Calculated properties

HSE06+D3(BJ) gives In₃Ga₅Se₅S₃ in P3m1 (-0.75% biaxial strain in the (0001) plane) a theoretical E_gap of 1.84 eV. HSE06+D3(BJ) predicts that C26H20N2O4S4 in C2/c has a theoretical E_gap of 1.61 eV. HSE06 gives intermetallic Fe₃Pt₂PdNi₆ in Pmm2 (at 10 GPa) a theoretical E_gap of 0.00 eV. HSE06 predicts that CaTl2Se2O8 in R-3m (on the lattice of SrTl2Se2O8) has a theoretical E_gap of 5.47 eV. In experiments on MgB2 (P6/mmm), the band gap is 0 eV (a metal, no gap). HSE06 predicts that hexagonal MgB₂ has a theoretical E_gap of 0.00 eV. PBEsol predicts that niobium arsenide (Nb₅As) in Cmmm has a theoretical E_gap of 0.00 eV. r2SCAN predicts that Zr3TaC2 in C2/m has a theoretical E_gap of 0.00 eV. HSE06 predicts that Pb2Ti2O5 in Pmmm has a theoretical E_gap of 0.00 eV. r²SCAN+rVV10 predicts that intermetallic Ta₅Nb in P3̄m1 has a theoretical E_gap of 0.00 eV. HSE06 predicts that Ge₂Bi₂S₅ in P3m1 (P3m1 order with 21% unlike pairs) has a theoretical E_gap of 0.00 eV. HSE06 predicts that HgCd₃TeSe₃ in R3m has a theoretical E_gap of 0.94 eV. HSE06+D3(BJ) gives Br in Immm a theoretical E_gap of 0.00 eV. r2SCAN gives intermetallic Nb₂IrGa₃ in R3̄m a theoretical E_gap of 0.00 eV. r²SCANh gives GeBr₃ in R3̄ (on the lattice of SiBr3) a theoretical E_gap of 3.80 eV. PBEsol predicts that MnCo3Ga2 in P-3m1 (at 1.5 GPa) has a theoretical E_gap of 0.00 eV. HSE06 gives YScTi₂V₂Ir₄ in C222 (-1.5% biaxial strain in the (001) plane) a theoretical E_gap of 0.00 eV.